MoNbS4 (space group P-6m2), neutral Nb-on-Mo antisite, under -1.2% of biaxial strain in the (0001) plane, 24-atom cell, from the pure elements; r2SCAN+D3(BJ); defect formation enthalpy ΔHf -0.50 eV
cubic BaCl2 (space group Fm-3m), (110) surface, 12.9 Å film; PET-OMAD-S (machine-learned potential); surface energy per unit area 0.27 J/m^2
tetragonal ZrO2(1 0 0) slab, 3.6-Å-thick slab; PW91; IP 6.08 eV
SrCaSn2O6 (space group Fm-3m); PBE; birefringence (ne − no) 0.000
Pd5AlI2, Br substituting for I in a sheet, 1 in 8; PBEsol; lattice parameter a 4.013 Å; thickness between the outermost atoms 7.167 Å; average bond length at the dopant site (4 nearest neighbors) 2.628 Å; per-atom area change ΔA/A0 -0.640 %
beta-FeB (space group Pnma), (001) surface, 8.0 Å film; PBE; average DOS within approximately ±0.2 eV of the Fermi level 0.646 states/eV per atom; near-EF spin polarization -30.16 %; highest spin magnetic moment among all atomic sites 2.041 μ_B
LiPd2Sn (space group Fm-3m), platinum incorporated on the palladium sublattice (Pt_Pd), substitution level 1/16; PBEsol; average DOS within approximately ±0.4 eV of the Fermi level 0.412 states/eV per atom
HfGe2, (001) slab, ~9 Å thick, outermost Hf replaced by Nb; LDA; calculated bandgap energy 0.00 eV
D03 Fe3Ga (space group Fm-3m), (110) surface, 4.0 Å film; PBE; total magnetic moment per atom 1.94 μ_B/atom
Ga2TeSe (space group R3m), sheet, 1 layer; HSE06@PBE; calculated bandgap energy 2.00 eV; vs measured: GaTe0.5Se0.5 (alloy, monoclinic, C2/m): band gap 1.8 eV (nanostructure, photoluminescence)
MnFe2Co2(0 0 1) slab (space group Immm), 12.3-Å-thick slab; PET-OMat-S (machine-learned potential); surface energy per unit area 2.64 J/m^2
sylvite (KCl), sulfur incorporated on the chlorine sublattice (S_Cl), substitution level 1/16; HSE06; calculated largest Eg near the Fermi energy 3.163 eV; calculated ε(lowest unoccupied) − ε(highest occupied) 1.921 eV; total spin moment ms of the cell 1 μ_B; highest spin magnetic moment among all atomic sites 0.790 μ_B; vs measured: undoped KCl (Fm-3m): band gap 8.7 eV
MgCuAs (space group P4/nmm), Se substituting for As, 1 in 8; PBEsol; lattice parameter a 3.953 Å; c lattice constant 6.318 Å; average bond length at the dopant site (9 nearest neighbors) 2.773 Å; ΔV/V (per-atom volumes) 1.145 %
beta-GaAlO3; PET-MAD-S 1.6 (machine-learned potential); volume per atom 9.9 Å³ per atom
Zr2InC MAX phase(10-10) slab, 11.5-Å-thick slab; PBEsol; nearest-neighbor distance averaged over all atoms 2.453 Å; film thickness (nucleus to nucleus) 10.22 Å; shortest interatomic contact 2.181 Å
Li3Al2GaO6 (space group C2/m), (010) surface, 8.5 Å film; r2SCAN+D4; calculated direct band gap 4.111 eV
ScGaAl2As4 (space group I4/mmm), oxygen incorporated on the arsenic sublattice (O_As) (next to 2 Al, 2 Ga and 2 Sc), substitution level 1/16; PBEsol; lattice parameter a 5.315 Å; c lattice constant 10.64 Å; average bond length at the dopant site (6 nearest neighbors) 2.416 Å; ΔV/V (per-atom volumes) -1.254 %
KLiNb2O6 (space group C2), Ti substituting for Nb (site 1 of 2), 1 in 6; PBEsol; total spin moment ms of the cell 0.999 μ_B; highest spin magnetic moment among all atomic sites 0.397 μ_B
CoAgAs4(11-20) slab (space group R-3m), 8.4-Å-thick slab; PBE; average DOS within approximately ±0.2 eV of the Fermi level 0.626 states/eV per atom
MgZnF4 (space group Cmmm), (100) surface, 13.4 Å film; SevenNet-l3i5 (machine-learned potential); surface energy per unit area 0.45 J/m^2
RbTlO(1 0 0) slab (space group P4/nmm), 7.6-Å-thick slab; PBEsol; EA 2.85 eV
Ga5AlN5P (space group R3); PBEsol; calculated largest Eg near the Fermi energy 1.515 eV; calculated ε(lowest unoccupied) − ε(highest occupied) 1.515 eV
InGe14Si3 (space group P31m), dopant pair: middle; r2SCAN (remark: doubtful: the cell, or its vacuum, may be too small for this result); E_int of the pair (< 0 for attraction) -0.070 eV
GeSi3C4 (space group P3m1), indium incorporated on the silicon sublattice (In_Si) (site 2 of 3), doped with 16.7% indium; PBE (remark: doubtful); total spin moment ms of the cell 0.209 μ_B; highest spin magnetic moment among all atomic sites 0.099 μ_B
rutile TiO2 (space group P42/mnm); r2SCAN; volume per atom 10.5 Å³ per atom; vs measured: volume 10.38 Å³/atom (diffraction)
Be3ZnS2Te2(11-20) slab (space group R3m), 7.7-Å-thick slab; PET-OMat-S+D3(BJ) (machine-learned potential); surface energy per unit area 0.58 J/m^2
ZrPbSi3Ge5 (space group Imm2); PBEsol; formation energy 0.24 eV atom⁻¹
NbZrN2 (space group P-6m2), (11-20) surface, 4.6 Å film; PBEsol; average DOS within approximately ±0.2 eV of the Fermi level 0.780 states/eV per atom
Hf3S2Se2Te2, isolated sheet; r2SCAN (remark: doubtful); work function Φ 4.87 eV
Ga3AsSb2 (space group P3m1), neutral O interstitial, under +3% of biaxial strain in the (0001) plane ({111} on the underlying cubic axes), 24-atom cell, from the pure elements; LDA; defect formation enthalpy ΔHf -2.07 eV
SnSi2CGe2(11-20) slab (space group P3m1), 7.5-Å-thick slab; PET-MAD-S 1.6 (machine-learned potential); surface energy per unit area 1.26 J/m^2
Pb5Ge3Se8, isolated sheet; PBEsol+SOC (remark: doubtful); EA 3.37 eV